Computed values

* Bi3 In2 Sb1 (P6̄m2), under biaxial strain of +3% in the (101̄0) plane, other dimensions fixed: DFT (PBE) (remark: doubtful: the k-mesh, or the interpolation on it, may be too coarse) density of states within about 0.2 eV of the Fermi level 0.658 states/eV per atom
* O3 Ru1 Sb1 (P4mm): DFT (PBEsol) density of states within about 0.2 eV of the Fermi level 0.433 states/eV per atom
* CuPt-ordered GaAs₀.₅Sb₀.₅, uniaxial [0001] strain of +1.5%: DFT (PBEsol) density of states within about 0.2 eV of the Fermi level 0.024 states/eV per atom, energy relative to the unstrained cell 1.854 meV/atom, uniaxial stress, positive in tension 1.603 GPa
* Au1 C1 Sr2 (Cmcm): DFT (LDA) density of states within about 0.2 eV of the Fermi level 0.730 states/eV per atom
* KAlNb2O6 (P4/mmm), on the lattice of KScNb2O6: vdW-DF2 density of states within about 0.2 eV of the Fermi level 0.216 states/eV per atom
* Cd1 Cu2 O4 Si1 (P4mm): PBE+U density of states within about 0.2 eV of the Fermi level 0.424 states/eV per atom
* Br3 Mo1 (P6₃/mcm), +1.6% equibiaxial strain in (101̄0): PBE+D3(BJ) density of states within about 0.2 eV of the Fermi level 0.139 states/eV per atom, spin polarisation near the Fermi level 27.67 %, largest spin moment on one atom 1.769 μB, energy relative to the unstrained cell 2.286 meV/atom, mean in-plane stress, positive in tension 0.885 GPa
* δ′-NbN: DFT (r2SCAN) density of states within about 0.2 eV of the Fermi level 0.175 states/eV per atom
* Ge1 Ni1 Pt1 Si1 (Pmc2₁): DFT (r2SCAN) density of states within about 0.2 eV of the Fermi level 0.233 states/eV per atom
* ordered Hf₀.₅Ti₀.₅Si₂ (Amm2): WC density of states within about 0.2 eV of the Fermi level 0.239 states/eV per atom
* Ge1 O5 W1 (Pm), at the lattice parameters of SnWO₅: DFT (PBE) (remark: doubtful) density of states within about 0.2 eV of the Fermi level 0.081 states/eV per atom
* Al2 Cs3 Ge3 Nb1 (P6̄2m): DFT (PBEsol) density of states within about 0.2 eV of the Fermi level 0.840 states/eV per atom
* ordered Sn₀.₅Si₁.₅GeC (Pm), shear strain of +4.5% between the [001] and [010] directions: DFT (PBEsol) density of states within about 0.2 eV of the Fermi level 0.254 states/eV per atom
* rock salt HfC: AM05 density of states within about 0.2 eV of the Fermi level 0.144 states/eV per atom, shear modulus (Hill average) 195.3 GPa, Young's modulus (Hill average) 468.0 GPa, elastic constant C11 558.6 GPa, elastic constant C12 107.9 GPa, elastic constant C44 177.6 GPa; vs expt.: shear modulus = 193 GPa (B1 NaCl), Young's modulus = 424.4 GPa (298 K, density 11.94 g/cm3), C11 = 500 GPa, C12 = 114 GPa (B1 NaCl, 298 K), C44 = 180 GPa (B1 NaCl, 298 K)
* C4 Mo1 Nb1 Ta2 (C2/m): DFT (PBEsol) density of states within about 0.2 eV of the Fermi level 0.320 states/eV per atom
* B2 TlY: DFT (PBE) density of states within about 0.2 eV of the Fermi level 0.683 states/eV per atom, mean Fermi velocity 3.608 10⁵ m/s, Drude plasma energy (mean over directions) 3.934 eV, resistivity times mean free path, ρλ (mean over directions) 20.31 10⁻¹⁶ Ω m²
* nisbite (NiSb₂), -1.5% equibiaxial strain in (010): DFT (LDA) density of states within about 0.2 eV of the Fermi level 0.406 states/eV per atom, energy relative to the unstrained cell 6.182 meV/atom, mean in-plane stress, positive in tension -3.309 GPa
* Ni3 Pd1 Si4 (Pm): revPBE density of states within about 0.2 eV of the Fermi level 0.294 states/eV per atom
* CdSnSb2 (P3m1): DFT (PBEsol) density of states within about 0.2 eV of the Fermi level 0.271 states/eV per atom
* Ga2 Ti1 (P6/mmm): SCAN density of states within about 0.2 eV of the Fermi level 0.711 states/eV per atom, mean Fermi velocity 3.089 10⁵ m/s, spin polarisation near the Fermi level 48.25 %, largest spin moment on one atom 0.393 μB
* Heusler MnPd₂Sb: DFT (PBEsol) density of states within about 0.2 eV of the Fermi level 0.431 states/eV per atom, mean Fermi velocity 5.382 10⁵ m/s, spin polarisation near the Fermi level -15.41 %, largest spin moment on one atom 3.929 μB; vs expt.: ordered moment = 4.4 μB (for Mn, magnetic and neutron diffraction study)
* Pt1 S1 Te1 (P3m1), pressurized to 1 GPa: r2SCAN+D3(BJ) density of states within about 0.2 eV of the Fermi level 0.223 states/eV per atom, mean Fermi velocity 4.655 10⁵ m/s
* Ba2 Cr1 Ni1 O6 (P4/mmm): DFT (PBEsol) density of states within about 0.2 eV of the Fermi level 0.644 states/eV per atom, spin polarisation near the Fermi level -54.60 %, largest spin moment on one atom 0.690 μB
* Ba1 Ni2 P2 (I4/mmm), +1% equibiaxial strain in (001): DFT (PBEsol) density of states within about 0.2 eV of the Fermi level 0.724 states/eV per atom, energy relative to the unstrained cell 1.155 meV/atom, mean in-plane stress, positive in tension 1.042 GPa
* Co1 Mo1 W6 (P6̄m2): DFT (PBE) density of states within about 0.2 eV of the Fermi level 1.212 states/eV per atom, spin polarisation near the Fermi level -20.28 %, largest spin moment on one atom 0.858 μB
* Al (Fm-3m): DFT (PBEsol) density of states within about 0.2 eV of the Fermi level 0.403 states/eV per atom, mean Fermi velocity 14.15 10⁵ m/s, shear modulus (Hill average) 31.19 GPa, Young's modulus (Hill average) 83.16 GPa, Poisson's ratio (Hill average) 0.333, longitudinal speed of sound in a polycrystal 6.709 km/s; vs expt.: shear modulus = 26 GPa (bulk), Young's modulus = 70 GPa (thin rod), Poisson's ratio = 0.33 (fcc), longitudinal speed of sound = 6320 m/s, or 6.32 km/s (acoustic wave velocities)
* rutile-type MoO₂, at the lattice parameters of PtO₂: DFT (PBE) (remark: doubtful) density of states within about 0.2 eV of the Fermi level 0.333 states/eV per atom
* ZrHfSi2 (Pmmn): revPBE density of states within about 0.2 eV of the Fermi level 0.417 states/eV per atom
* Au1 In1 S1 Te1 (R3m): DFT (PBEsol) (remark: doubtful: the average over energy may be far from the value at the Fermi level itself, and can even change the other way) density of states within about 0.2 eV of the Fermi level 0.087 states/eV per atom
* Ni1 Se1 (P6₃mc): rev-vdW-DF2 density of states within about 0.2 eV of the Fermi level 1.101 states/eV per atom, mean Fermi velocity 3.725 10⁵ m/s, energy relative to the R3m structure 144.9 meV/atom
* Bi1 Se2 Ta1 Te2, 2D sheet: DFT (PBEsol) (remark: doubtful) density of states within about 0.2 eV of the Fermi level 0.361 states/eV per atom
* ordered NbW₀.₇₅Mo₀.₂₅ (Pm): DFT (PBE) density of states within about 0.2 eV of the Fermi level 0.651 states/eV per atom